Calculated properties

Task: estimate the HSE06 result for WNb3O8 (Pm-3m) (+0.8% axial strain in the [111] direction) (remark: without LO-TO splitting).
Answer: highest Γ-point phonon frequency 636 1/cm

Task: estimate the HSE06 result for GaCd2AgSe4 (I-42m).
Answer: computed band gap 1.40 eV
As measured, GaCd2AgSe4 (Pmn21) has a band gap of 1.7 eV (293 K, optical absorption edge).

Task: estimate the rev-vdW-DF2 result for CdSr3S4 (Pm-3m).
Answer: mean atomic volume 26.1 Å^3/atom

Task: estimate the r2SCAN result for Zn3S2Se (I-4m2) (-1.5% equibiaxial strain in (100)).
Answer: computed minimum direct band gap 2.327 eV

Task: estimate the TM result for Sn2ZnPbSe4 (Pmmm).
Answer: computed band gap 0.00 eV

Q: What does HISS give for Sc4Se3STe2 (C2)?
A: The computed band gap is 1.91 eV.

Task: estimate the HISS result for TaW3Ni2 (Fmm2).
Answer: mean atomic volume 14.1 Å^3/atom

Task: estimate the AM05 result for In4Ni2Y (I4/mmm).
Answer: DOS within ~0.2 eV of E_F 0.637 states/eV per atom

Task: estimate the OFR2 result for LiIr (P-6m2) (remark: doubtful).
Answer: Fermi velocity averaged over the Fermi surface 4.870 10⁵ m/s

Q: What does PET-OMAD-S (machine-learned potential) give for AgPdZr4 (I422)?
A: The lowest ω_opt(Γ) (< 0 if imaginary) is 63.51 1/cm.

Task: estimate the r²SCAN-L result for vanadium(IV) selenide (VSe2) (P63/mmc) (constrained to the VS2 lattice).
Answer: DOS within ~0.2 eV of E_F 0.269 states/eV per atom, spin polarisation near the Fermi level -21.51 % and largest local magnetic moment (spin contribution) 0.868 μB

Task: estimate the PBEsol result for CrV7 (I4/mmm) (+1.5% equibiaxial strain in (001)).
Answer: lowest ω_opt(Γ) (< 0 if imaginary) 150.3 1/cm